Compound  Space group  System  Functional  Remark  Result  measured
Ba2AuInO4  P4/mmm  -  r2SCAN  -  V/N 18.5 A^3/atom  -
CsLu2F7  Cmmm  -  TASK  doubtful  orientationally averaged effective hole mass (harmonic average) 4.210 m_0  -
CdZn3S3Se  R3m  -  PBEsol  -  lowest q = 0 optical phonon frequency ν_opt (minus sign if imaginary) 41.40 cm^-1  -
Ba4BiAsO8  Cmmm  on the lattice of Ba4BiSbO8  HSE06  -  theoretical minimum direct band gap 2.869 eV  -
MoZr3Nb2N6  P-6m2  -  PBEsol  -  ρ(300 K) 58.3 μΩ cm  -
chalcopyrite ZnSiAs2  I-42d  -  HSE06  -  theoretical E_g 1.79 eV  band gap 1.7 eV
GeSe2O6  P21/c  +0.5% biaxial strain in the (100) plane  PBEsol  -  static k value 8.4  -
Hg2CdSTe2  Cm  -  r2SCAN  -  formation energy per atom -0.33 eV atom⁻¹  -
2H beta-GaSe  -  -  PET-OMat-S+D3(BJ) (machine-learned potential)  without LO-TO splitting  ω_max(Γ) 300 cm^-1  highest zone-centre phonon 306.4 cm⁻¹ (hexagonal layered (beta), single crystal, Raman scattering)
Ti3W5  I-4m2  -  BEEF-vdW  -  DOS near E_F (about ±0.2 eV) 1.119 states/eV per atom  -
AlB2N3  I-4m2  -  PBEsol  -  lowest q = 0 optical phonon frequency ν_opt (minus sign if imaginary) 330.2 cm^-1; κ_l,avg (300 K) 191.5 W m⁻¹ K⁻¹; phonon thermal conductivity perpendicular to the c-axis at 300 K 221.0 W m⁻¹ K⁻¹; Tr(κ_L)/3 at 300 K with zero isotopic mass variance 205.0 W m⁻¹ K⁻¹  -
MgZnO2  Cmmm  -0.75% biaxial strain in the (001) plane  rigid-ion Morse (force field)  -  E_strain 0.407 meV/atom; average of the two in-plane principal stresses (tension taken as positive) -0.670 GPa  -
TiTaWAl  P4mm  -  PBEsol  -  K_0 176 GPa  -
Ca5B3O9F  Cm  -0.75% uniaxial strain along [010]  PBEsol  -  static k value 11.4  -
LaCa4Mg  P4/mmm  -  PBEsol  -  polycrystalline shear modulus in the Voigt-Reuss-Hill approximation 10.19 GPa; polycrystalline Young's modulus (Hill) 26.38 GPa; elastic stiffness c11 39.20 GPa; elastic stiffness c12 6.59 GPa; elastic stiffness c13 18.46 GPa; elastic stiffness c33 27.30 GPa  -
MgTlInZnF6  F-43m  -  AM05+U  -  mixing enthalpy with respect to Fm-3m MgTl2ZnF6 and Fm-3m MgIn2ZnF6 -0.096 meV/atom  -